Calculated properties

Crystal	Symmetry	System	Method	Remark	Result	measured
Nb$_3$Mo$_3$Al$_2$	No. 155	-	revPBE	-	D(E) averaged from about 0.2 eV below to about 0.2 eV above E$_F$ 0.998 states/eV per atom	-
TeMoO6	P4/mmm	on the lattice of WMoO6	PBE	doubtful	D(E) averaged from about 0.2 eV below to about 0.2 eV above E$_F$ 0.164 states/eV per atom	-
NaAlPb	No. 129	-	LAK	doubtful	D(E) averaged from about 0.2 eV below to about 0.2 eV above E$_F$ 0.178 states/eV per atom	-
HfTa2N3	P-3m1	-	WC	-	D(E) averaged from about 0.2 eV below to about 0.2 eV above E$_F$ 0.367 states/eV per atom	-
PdNi$_3$Ge$_4$	No. 6	under uniaxial strain of -3% in the [100] direction, other dimensions fixed	PBEsol	-	D(E) averaged from about 0.2 eV below to about 0.2 eV above E$_F$ 0.319 states/eV per atom; E(ε) − E(0) 10.66 meV per atom; axial stress under uniaxial loading (tensile positive) -8.073 GPa	-
epsilon-Fe2N-type ditungsten carbide	-	ε$_{biax}$ = +1.5% in the (0001) plane	r2SCAN	-	D(E) averaged from about 0.2 eV below to about 0.2 eV above E$_F$ 0.565 states/eV per atom; E(ε) − E(0) 8.535 meV per atom; average in-plane stress (tensile positive) 6.907 GPa	-
C54 TiGe2	Fddd	-	LDA	-	D(E) averaged from about 0.2 eV below to about 0.2 eV above E$_F$ 0.358 states/eV per atom	-
WMoN$_2$	No. 25	-3.6% uniaxial strain parallel to [001]	PBE	-	D(E) averaged from about 0.2 eV below to about 0.2 eV above E$_F$ 0.503 states/eV per atom; average band velocity magnitude at E$_F$ 5.630 10⁵ m/s	-
ZrNb2TiSi4	Pmm2	-	r2SCAN	doubtful: the k-mesh, or the interpolation on it, may be too coarse	D(E) averaged from about 0.2 eV below to about 0.2 eV above E$_F$ 0.425 states/eV per atom	-
PtCo$_2$Ni	No. 156	-	revTPSS	-	D(E) averaged from about 0.2 eV below to about 0.2 eV above E$_F$ 0.822 states/eV per atom; average band velocity magnitude at E$_F$ 3.766 10⁵ m/s; electron spin polarization in an energy window around E$_F$ -59.90 %; maximum spin magnetic moment on a single atom 1.800 μB	-
Ca$_2$Au$_2$Pb	No. 127	under uniaxial strain of +2% in the [110] direction, other dimensions fixed	PBE	-	D(E) averaged from about 0.2 eV below to about 0.2 eV above E$_F$ 0.434 states/eV per atom; axial stress under uniaxial loading (tensile positive) 1.635 GPa	-
InAgSe	No. 123	-	WC	doubtful	D(E) averaged from about 0.2 eV below to about 0.2 eV above E$_F$ 0.485 states/eV per atom; average band velocity magnitude at E$_F$ 5.541 10⁵ m/s	-
CoCu	P-3m1	-	PBEsol	-	D(E) averaged from about 0.2 eV below to about 0.2 eV above E$_F$ 0.526 states/eV per atom; average band velocity magnitude at E$_F$ 4.956 10⁵ m/s; electron spin polarization in an energy window around E$_F$ -39.90 %; maximum spin magnetic moment on a single atom 1.725 μB	-
VNb2CN2	P-6m2	-	r2SCAN	-	D(E) averaged from about 0.2 eV below to about 0.2 eV above E$_F$ 0.410 states/eV per atom	-
CsCl-type LiAg	Pm-3m	-	PBEsol	-	D(E) averaged from about 0.2 eV below to about 0.2 eV above E$_F$ 0.293 states/eV per atom	-
BaMnPbBi	No. 44	under uniaxial strain of +3.6% in the [001] direction, other dimensions fixed	PBE	-	D(E) averaged from about 0.2 eV below to about 0.2 eV above E$_F$ 0.602 states/eV per atom; electron spin polarization in an energy window around E$_F$ -1.38 %; maximum spin magnetic moment on a single atom 3.870 μB; E(ε) − E(0) 3.887 meV per atom; axial stress under uniaxial loading (tensile positive) 1.150 GPa	-
AlBNAs	No. 8	-	rev-vdW-DF2	-	D(E) averaged from about 0.2 eV below to about 0.2 eV above E$_F$ 0.148 states/eV per atom	-
L10 NiFe	P4/mmm	at 10 GPa	PBEsol	-	D(E) averaged from about 0.2 eV below to about 0.2 eV above E$_F$ 0.612 states/eV per atom; average band velocity magnitude at E$_F$ 4.797 10⁵ m/s; electron spin polarization in an energy window around E$_F$ -39.53 %; maximum spin magnetic moment on a single atom 2.598 μB	NiFe (alloy, Fm-3m) at ambient pressure: ordered moment 2.6 μB (for Fe, neutron diffuse scattering)
SrNbO$_3$	No. 74	-	PBEsol	-	D(E) averaged from about 0.2 eV below to about 0.2 eV above E$_F$ 0.268 states/eV per atom	-
ZrPtGe$_2$	No. 31	-	SCAN	-	D(E) averaged from about 0.2 eV below to about 0.2 eV above E$_F$ 0.389 states/eV per atom	-
ReSSe	No. 160	at the lattice parameters of HfSSe	PBEsol	-	D(E) averaged from about 0.2 eV below to about 0.2 eV above E$_F$ 0.557 states/eV per atom; average band velocity magnitude at E$_F$ 3.381 10⁵ m/s	-
NbPtS$_2$Se$_2$	No. 156	-	r2SCAN	-	D(E) averaged from about 0.2 eV below to about 0.2 eV above E$_F$ 0.441 states/eV per atom	-
AuCu3-type LuPt$_3$	-	-	PBEsol	-	D(E) averaged from about 0.2 eV below to about 0.2 eV above E$_F$ 0.675 states/eV per atom; average band velocity magnitude at E$_F$ 3.938 10⁵ m/s; ħω_p (directional average) 4.900 eV; ⟨ρλ⟩ (orientational average) 10.36 10⁻¹⁶ Ω m²	-
TiSnSe$_2$Te$_2$	-	2D sheet	rVV10	-	D(E) averaged from about 0.2 eV below to about 0.2 eV above E$_F$ 0.278 states/eV per atom	-